Simulation summary

crystal & symmetry & experiment & functional & bulk modulus B [GPa] \\
\hline
tetragonal manganese titanium silicide Mn$_2$TiSi & P4/mmm, #123 & - & DFT (r2SCAN) & 129 \\
hexagonal SnIn$_3$Fe$_3$CoO$_{12}$ & P6$_3$mc, #186 & - & r2SCAN+U & 177 \\
Ruddlesden-Popper ZrBa$_2$O$_4$ & - & - & DFT (r2SCAN) & 117 \\
tetragonal aluminum ruthenium oxide AlRuO$_4$ & I4$_1$md, #109 & - & r2SCAN+U & 236 \\
monoclinic aluminum chromium oxide Al$_8$Cr$_3$O$_{15}$ & P2/m, #10 & - & r2SCAN+U & 191 \\
B2 TiCo & Pm-3m & bulk modulus = 154 GPa & DFT (r2SCAN) & 161 \\
orthorhombic samarium chromium nickel silicide Sm$_2$CrNiSi$_4$ & Pmmn, #59 & - & DFT (r2SCAN) & 112 \\
tetragonal hafnium vanadium iron carbide HfVFeC & I4mm, #107 & - & DFT (r2SCAN) & 172 \\